Q: What does PBE give for the point defect V_Al (q = 0) in Al2Zr4CN in P-3m1 (periodic cell with 32 atoms)?
A: The density of states N(E) averaged over approximately EF ± 0.4 eV is 0.463 states/eV per atom.

Q: What does PBEsol give for the (100) surface of GaPd2Sb in Pmn2_1 (3.7-Å-thick slab)?
A: The density of states N(E) averaged over approximately EF ± 0.2 eV is 0.526 states/eV per atom.

Q: What does AM05 give for gamma-molybdenum monocarbide (remark: doubtful: it includes the strain energy of another functional's geometry)?
A: The heat of formation is -0.21 eV atom⁻¹.
In experiments on it, the formation enthalpy is -8.4 kJ/mol (simple hexagonal, 298 K).

Q: What does PBE give for the (0001) surface of CrSi2-type tantalum digermanide (4.5-Å-thick slab)?
A: The work function is 4.20 eV.

Q: What does PBE give for MnLi2Na4Cl8 in I4/mmm (remark: doubtful)?
A: The mh* (harmonic average over directions) is 3.482 mₑ.

Task: estimate the LDA result for the (0001) surface of MnW3 in R-3m (3.6-Å-thick slab).
Answer: density of states N(E) averaged over approximately EF ± 0.2 eV 1.057 states/eV per atom, degree of spin polarisation around EF -29.06 % and maximum spin magnetic moment on a single atom 0.784 Bohr magnetons

Task: estimate the PBE+D3(BJ) result for NbGaS2Se2 in Pm.
Answer: heat of formation -0.67 eV atom⁻¹

Q: What does PBE+D3(BJ) give for a sheet of HfZrS2Se2 in C2/m (1 layer)?
A: The CBM depth below vacuum is 5.28 eV.

Task: estimate the PBE result for WNbCSi in Pmm2 (remark: doubtful: it includes the strain energy of another functional's geometry).
Answer: heat of formation -0.06 eV atom⁻¹

Q: What does PBE give for the point defect H_i (q = 0) in cubic lutetium dihydride (24-atom simulation cell, H-rich chemical potentials) (remark: doubtful: it includes the strain energy of another functional's geometry)?
A: The formation enthalpy is -0.25 eV.

Q: What does optB86b-vdW give for the (001) surface of Ag2Li in P2/m (6.7-Å-thick slab) (remark: doubtful)?
A: The density of states N(E) averaged over approximately EF ± 0.2 eV is 0.332 states/eV per atom.

Q: What does PBE give for the point defect v_Ta (q = 0) in TaVC2 in R-3m (periodic cell with 28 atoms)?
A: The density of states N(E) averaged over approximately EF ± 0.4 eV is 0.389 states/eV per atom.

Q: What does LDA give for a 2D sheet of GaTlSSe in P3m1 (1 ML) (remark: doubtful)?
A: The CBM depth below vacuum is 4.68 eV.

Q: What does PBEsol give for the point defect V_Zr (q = 0) (site 1 of 4) in Zr6CN5 in P2/m (24-atom supercell, elemental reference states)?
A: The formation enthalpy is 3.76 eV.

Q: What does PBEsol give for the (11-20) surface of Sn3C2Ge in P3m1 (5.6-Å-thick slab)?
A: The average nearest-neighbor distance is 2.147 Å, the film thickness measured between the outermost atomic centers is 5.005 Å and the minimum interatomic distance is 1.373 Å.

Q: What does PBE0@PBE give for the (100) surface of orthorhombic MgGeN2 in Pna21 (13.7 Å film)?
A: The calculated Eg (direct) is 3.465 eV.
When MgGeN2 (Pna21) is measured, the band gap is 4.28 eV (film, optical transmittance).

Q: What does PET-OMAD-S+D3(BJ) (machine-learned potential) give for AlGa2As3 in Imm2?
A: The volume per atom is 22.1 Å^3/atom.

Task: estimate the PBEsol result for a (11-20) thin film of TiWC2 (roughly 8 Å in thickness, a {110} face of the cubic parent, outermost titanium substituted with niobium).
Answer: work function 4.38 eV

Q: What does HSE06@PBE give for Ga3AlN4 in Cm?
A: The calculated VBM–CBM gap is 3.74 eV.
When Al0.25Ga0.75N (alloy) is measured, the optical gap is 4.2 eV (film, nanostructure, 10 K, approximate absorption edge, waveguide layer in GaN quantum dot heterostructure, photoluminescence excitation).

Task: estimate the PBEsol result for NiTc3 in Pm-3m.
Answer: density 11.23 g/cc, average nearest-neighbor distance 2.642 Å, length of lattice vector a 3.736 Å, average distance d_avg from Tc to the 12 nearest atoms 2.642 Å and average distance d_avg from Ni to the 12 nearest atoms 2.642 Å

Task: estimate the PBEsol result for the (10-10) surface of α-tantalum hemicarbide in P-3m1 (10.7-Å-thick slab).
Answer: work function 3.70 eV

Q: What does PW91 give for copper?
A: The density of states N(E) averaged over approximately EF ± 0.2 eV is 0.297 states/eV per atom and the ⟨vF⟩ is 10.98 10⁵ m/s.

Q: What does LDA give for Pb2SnS3 in Immm?
A: The volume per atom is 24.0 Å^3/atom.

Task: estimate the PBE result for tetragonal lanthanum dicarbide.
Answer: length of lattice vector a 3.951 Å, cell parameter along the c axis 6.573 Å, density 5.275 g/cc, average nearest-neighbor distance 1.744 Å and minimum interatomic distance 1.298 Å
In experiments on it, a = 3.934, c = 6.572 Å (diffraction) and the density is 5.35 g/cm³ (α, tetragonal, X-ray).

Task: estimate the PBEsol result for the (110) surface of aluminum nitride in Fm-3m (5.7-Å-thick slab).
Answer: average nearest-neighbor distance 1.907 Å, film thickness measured between the outermost atomic centers 4.231 Å and minimum interatomic distance 1.905 Å

Task: estimate the r²SCAN result for the (110) surface of γ-CuTi-type AgTi (6.1-Å-thick slab).
Answer: density of states N(E) averaged over approximately EF ± 0.2 eV 1.169 states/eV per atom

Q: What does LDA give for a sheet of BN?
A: The length of lattice vector a is 2.491 Å, the average nearest-neighbor distance is 1.438 Å, the out-of-plane distance between the outermost atoms is 0.000 Å and the average distance d_avg from B to the 3 nearest atoms is 1.438 Å.

Task: estimate the r2SCANh result for Mo substituting for Ta in AgTaO3 in R-3c (1 in 8) (remark: doubtful).
Answer: cell spin magnetic moment 0.500 Bohr magnetons and maximum spin magnetic moment on a single atom 0.361 Bohr magnetons

Task: estimate the PBE0 result for a neutral Li vacancy (next to 6 Li, 3 N and 1 O) in Li16Nb2N8O in R-3 (27-atom cell).
Answer: calculated ε(lowest unoccupied) − ε(highest occupied) 0.000 eV, cell spin magnetic moment 1 Bohr magnetons and maximum spin magnetic moment on a single atom 0.223 Bohr magnetons

Q: What does PBE give for the (110) surface of MoGeSi in I4mm (11.6 Å film)?
A: The surface energy is 1.91 J/m².

Q: What does HSE06@PBE give for CaMgF4 in I41md?
A: The calculated VBM–CBM gap is 8.79 eV.

Task: estimate the Stillinger-Weber (force field) result for Cd4Hg4Se4Te3S in Imm2.
Answer: Hill-averaged shear modulus GH 21.41 GPa, Hill Young's modulus EH 56.10 GPa, maximum zone-centre phonon frequency ω_max of the modelled cell 324.2 cm^-1 and alloy formation enthalpy from the Pmm2 parent compounds HgCdSeTe and HgCdSeS 9.713 meV per atom